Calculated properties

CoPdNi5 [I4mm, No. 107]
functional: PBEsol
cell parameter a: 2.518 Å
lattice parameter c: 24.43 Å

paraelectric antimony sulphoiodide
functional: r²SCAN+D3(BJ)
cell parameter a: 8.657 Å
b-axis lattice constant: 4.084 Å
lattice parameter c: 10.25 Å
measured: a = 8.52, b = 4.1, c = 10.13 Å (diffraction, on the paper's own axes)

RhZn2Ga [P63/mmc, No. 194]
functional: r2SCAN
cell parameter a: 4.184 Å
lattice parameter c: 7.972 Å

Ba2MnAs2O8 [P-1, No. 2], Sn_{As} defect, 1 in 4
functional: HSE06
cell parameter a: 5.322 Å
b-axis lattice constant: 6.166 Å
lattice parameter c: 6.973 Å
average of the 4 shortest interatomic distances from the doping site: 1.985 Å
volume change per atom: -1.091 %

VNiP [P-62m]
functional: r2SCAN
cell parameter a: 5.796 Å
lattice parameter c: 3.544 Å

Zr3CuAl3Si2 [P31m, No. 157], In_{Al} defect, 1 in 9
functional: r2SCAN
cell parameter a: 6.786 Å
lattice parameter c: 3.798 Å
average of the 12 shortest interatomic distances from the doping site: 2.901 Å
volume change per atom: 1.464 %

NiSO [P4/nmm, No. 129]
functional: PBEsol
cell parameter a: 3.602 Å
lattice parameter c: 5.779 Å
crystallographic density Dx: 4.728 g/cm³
mean nearest-neighbour distance: 2.000 Å
mean shortest distance from S to any other atom: 2.205 Å

Pd6NiAg [P4/mmm, No. 123]
functional: PBEsol
cell parameter a: 3.858 Å
lattice parameter c: 7.703 Å